Measurements on NaMnO2 (C2/m) find an ordered moment of 2.92 μB (for Mn, neutron powder diffraction). When α-NaMnO2 is calculated with r²SCAN+U, the maximum local moment m_max is 3.32 μ_B, the magnetization is 0.00 T and the energy advantage of parallel spin alignment over the best alternative arrangement is -48 meV per magnetic atom.
When Chevrel phase LiMo6Se8 is calculated with r²SCAN (remark: the magnetic order is undecided), the maximum local moment m_max is 0.05 μ_B, the magnetization is 0.02 T, the modulus of the electron spin polarization P(E_F) is 10 % and the energy advantage of parallel spin alignment over the best alternative arrangement is 0.0 meV per magnetic atom.
When Rb2CrO4 (space group Pnma) is calculated with AMSET without the carriers' screening of phonons (r²SCAN's bands fitted to HSE06's, with spin-orbit coupling), the μ_e (AMSET, 900 K) is 0.0 cm²/Vs, the peak n-type thermoelectric power factor S²σ at 900 K from AMSET is 0.1 μW/(cm K²), the AMSET-predicted Seebeck coefficient α at 900 K for 10¹⁹ cm⁻³ electron doping is -627 μV/K, the maximum n-type thermoelectric figure of merit at 900 K for an assumed κ_L is 0.01, the second-best-axis μ_n at 900 K computed with AMSET is 0.0 cm²/Vs and the Fröhlich scattering rate for electrons in the pristine material at 900 K is 4535.5 per ps.
We ran HSE on CaSn4Te5 (space group R-3m) and found that its calculated smallest valence-to-conduction band separation at the same k-point is 0.57 eV and its calculated band gap with SOC is 0.34 eV.
When SmTi4N6 (space group Cmcm) is calculated with r²SCAN, the lowest plasma frequency ω_p along any direction is 1.37 eV, the ħω_p (largest principal component) is 3.79 eV, the Drude plasma frequency for E ∥ a is 3.79 eV, the plasma energy along the b direction is 1.67 eV, the c-axis plasma frequency is 1.37 eV and the square root of the Fermi-surface average of v_F² is 4.08 10⁵ m/s.
When Ca4GdSe5 (space group I4/mmm) is calculated with HSE, the calculated band gap is 0.00 eV.
When Hf3N4 (space group Pnma) is calculated with r²SCAN+rVV10, the net magnetic moment μ is 0.00 Bohr magnetons per atom.
When BaLaSb (space group I4/mmm) is calculated with r²SCAN, the incompressibility is 33 GPa.
When RuMo2Se4 (space group P-1) is calculated with r²SCAN+rVV10, the net magnetic moment μ is 0.00 Bohr magnetons per atom.
We ran r²SCAN on the (110) facet of AgZn2AlSe4 (space group I-42m) and found that its surface energy is 0.42 J/m^2.
We ran r²SCAN on Er2Si4CN6 (space group P21/c) (remark: 4f levels left out) and found that its calculated band gap is 3.71 eV.
We ran Boltzmann equation in r²SCAN+U on NiV3O8 (space group P1) and found that its coherence fraction κ_C/κ_L at 300 K (r2SCAN+U, BTE) is 12.00 % and its mean phonon Γ/ω (r2SCAN+U, 300 K) is 3.3 %.
When Sr2NiIr2 (space group Immm) is calculated with r²SCAN, the volume per atom is 21.8 Å^3/atom.
We ran r²SCAN on Y5Pd2Al3 (space group Cmcm) and found that its E_form is -0.60 eV atom⁻¹.
When Sr2BeO3 (space group C2/c) is calculated with r²SCAN, the volume per atom is 14.7 Å^3/atom.
When chalcopyrite MgGeSb2 is calculated with AMSET without the carriers' screening of phonons (r²SCAN's bands fitted to HSE06's, with spin-orbit coupling), the μ_p at 300 K from AMSET is 856 cm²/Vs, the AMSET power factor S²σ at optimal hole doping at 300 K is 16.0 μW/(cm K²), the Seebeck coefficient calculated with AMSET at 300 K and a hole concentration of 10¹⁹ cm⁻³ is 174 μV/K, the figure of merit zT at 300 K and optimal hole doping, using an assumed value of κ_l is 0.25, the hole drift mobility along the second-best axis at T = 300 K from AMSET is 551 cm²/Vs and the 1/τ_POP (holes, pure crystal, 300 K) is 7.1 per ps.
When TbMoO4F (space group P21/c) (temperature: 300) is calculated with HSE, the phonon thermal conductivity in the direction of highest conductivity at 300 K from HSE06 Boltzmann transport calculations is 2.68 W/(m·K), the average isotopically pure lattice thermal conductivity at 300 K (BTE, HSE06) is 2.39 W/(m·K), the fraction of the scattering of heat-carrying phonons arising from four-phonon (4ph) processes in an HSE06 Boltzmann transport calculation at 300 K is 15.8 %, the thermal-conductivity-weighted median phonon mean free path at 300 K from HSE06 BTE calculations is 24.3 nm, the HSE06 lattice thermal conductivity in the a direction at 300 K from the phonon BTE is 2.48 W/(m·K) and the κ_L along b at 300 K (BTE, HSE06) is 2.17 W/(m·K).
When Sc3Ge4 (space group Cmcm) (anion: Ge) is calculated with r²SCAN, the ΔE_rxn for hydrolytic decomposition yielding GeH4 is -2.21 eV per H₂O.
When CuCd2InS4 (space group I-42m) is calculated with Boltzmann equation in r²SCAN, the Wigner coherence term as a fraction of the total lattice thermal conductivity at 300 K (r2SCAN, Boltzmann transport) is 1.64 %, the max/min LTC anisotropy at 300 K (DFT-r2SCAN + BTE) is 1.01, the lowest directional κ_L at 300 K (r2SCAN, phonon BTE) is 7.90 W/(m·K), the average relative linewidth ⟨Γ/ω⟩ at 300 K from the r2SCAN phonon Boltzmann equation is 1.91 % and the mean phonon thermal conductivity at 300 K calculated with the r2SCAN functional is 8 W/(m·K).
When Cu2CdSiSe3S (space group Cm) is calculated with AMSET without the carriers' screening of phonons (r²SCAN's bands fitted to HSE06's, with spin-orbit coupling), the POP share of the total hole scattering rate at 300 K (pure crystal) is 97 %, the p-type power factor anisotropy at 300 K (AMSET, best-axis peak over worst-axis value at the same doping) is 1.8, the maximum p-type power factor along the best axis at 300 K from AMSET is 11.9 μW/(cm K²), the hole conductivity σ_p from AMSET (10¹⁹ holes/cm³, 300 K) is 65 S/cm and the AMSET-calculated mobility at 300 K for a hole concentration of 10¹⁹ cm⁻³ is 41 cm²/Vs.
We ran HSE on YSbSe3 (space group Pnma) and found that its calculated band gap is 1.47 eV.
When chalcopyrite BeSiAs2 (space group I-42d) is calculated with at 0 K, r²SCAN, the largest clamped electro-optic coefficient is 0.94 pm/V, the clamped n³r/ε in the optimal direction (ε parallel to the applied field) is 2.64 pm/V and the highest clamped EO figure of merit n³r is 28.1 pm/V.
We ran r²SCAN+rVV10 on Y2SiTe (space group I41/amd) (temperature: 300, grain: 20) (remark: without scattering by electrons; metallic, and in good metals electrons carry most of the heat; the lattice part leaves out scattering by electrons, so may be too high) and found that its largest eigenvalue of κ_lat (r2SCAN, phonon BTE, T = 300 K) is 14.77 W/(m·K), its isotropic average of the lattice thermal conductivity tensor at 300 K without isotopic disorder (phonon Boltzmann equation, r2SCAN meta-GGA) is 13.68 W/(m·K), its r2SCAN phonon thermal conductivity in the a direction at 300 K from Boltzmann transport theory is 14.77 W/(m·K), its lattice thermal cond. κ_latt ∥ b (T = 300 K, r2SCAN, Boltzmann eq.) is 14.77 W/(m·K) and its phonon thermal conductivity along the c axis at 300 K from r2SCAN Boltzmann transport calculations is 10.34 W/(m·K).
We ran G0W0 from r²SCAN on CaNb2Tc3 (space group P4/mmm) (start: r²SCAN) and found that its hot-electron lifetime at 2 eV (G0W0) is 9.4 fs, its hot-electron inelastic mean free path at 2 eV calculated with G0W0 is 2.3 nm, its G0W0 hole lifetime at 2 eV is 3.6 fs, its G0W0 hole inelastic mean free path at 2 eV is 0.99 nm and its hot-electron inelastic mean free path at 5 eV calculated with G0W0 is 0.8 nm.
When filled skutterudite CaOs4Sb12 is calculated with r²SCAN, the net magnetic moment μ is 0.00 Bohr magnetons per atom.
When HfTeO5 (space group C2/c) is calculated with a photodiode's simulation (drift-diffusion, with HSE06's gap and AMSET on r²SCAN's bands), the photodiode cut-off frequency is 3.72 GHz, the efficiency-bandwidth product is 3.72 GHz, the saturation current density J_sat is 395.3 A/cm² and the photodiode quantum efficiency (QE) at 193 nm is 100 %.
When Cd2Ta2O7 (Fd-3m) is measured, the band gap is 3.35 eV. We ran HSE on Cd2Ta2O7 (space group Fd-3m) and found that its calculated smallest valence-to-conduction band separation at the same k-point is 4.11 eV, its calculated band gap with SOC is 3.64 eV, its ρ_calc is 8.27 g cm⁻³ and its formation energy ΔE_cp relative to the most competing phases is -24 meV atom⁻¹.
We ran r²SCAN+rVV10 on LiDyOSe (space group P4/nmm) and found that its E_form is -2.70 eV atom⁻¹.
When Nd3Cu4Si4 (space group Immm) is calculated with r²SCAN, the ħω_p (r²SCAN) is 3.54 eV, the r2SCAN resistivity of a square wire of width 8 nm at 300 K is 40.0 μΩ-cm, the electrical resistivity due to phonon scattering at 77 K, calculated with Ziman's formula and the r2SCAN functional is 4.53 μΩ-cm, the r2SCAN Drude scattering time τ at 300 K is 12.4 fs, the phonon-limited temperature coefficient of resistivity α (r2SCAN, 300 K) is 0.375 % per K and the maximum-to-minimum directional resistivity ratio is 2.24.
We ran r²SCAN on Na3InO3 (space group P-1) and found that its r2SCAN phonon thermal conductivity in the a direction at 300 K from Boltzmann transport theory is 2.19 W/(m·K), its lattice thermal cond. κ_latt ∥ b (T = 300 K, r2SCAN, Boltzmann eq.) is 3.15 W/(m·K), its phonon thermal conductivity along the c axis at 300 K from r2SCAN Boltzmann transport calculations is 2.30 W/(m·K), its phonon MFP at 50% of cumulative κ_L at 300 K from the Boltzmann transport equation with r2SCAN is 24.8 nm, its isotropic average of the lattice thermal conductivity tensor at 300 K without isotopic disorder (phonon Boltzmann equation, r2SCAN meta-GGA) is 2.60 W/(m·K) and its 4ph scattering rate Γ_4ph normalised by the total rate for heat-carrying modes at 300 K (BTE with r2SCAN force constants) is 13.1 %.
We ran r²SCAN on ordered In0.25Al0.75As (space group P-43m) and found that its ρ_calc is 4.26 g cm⁻³, its formation energy ΔE_cp relative to the most competing phases is 11 meV atom⁻¹ and its cohesive energy of the solid is 3.64 eV atom⁻¹.
We ran G0W0 from r²SCAN, with spin-orbit coupling where it matters, averaged at 300 K, over all directions on Na2MgSiO4 (space group Pc) and found that its direction-averaged hole mass from G0W0 is 5.66 mₑ.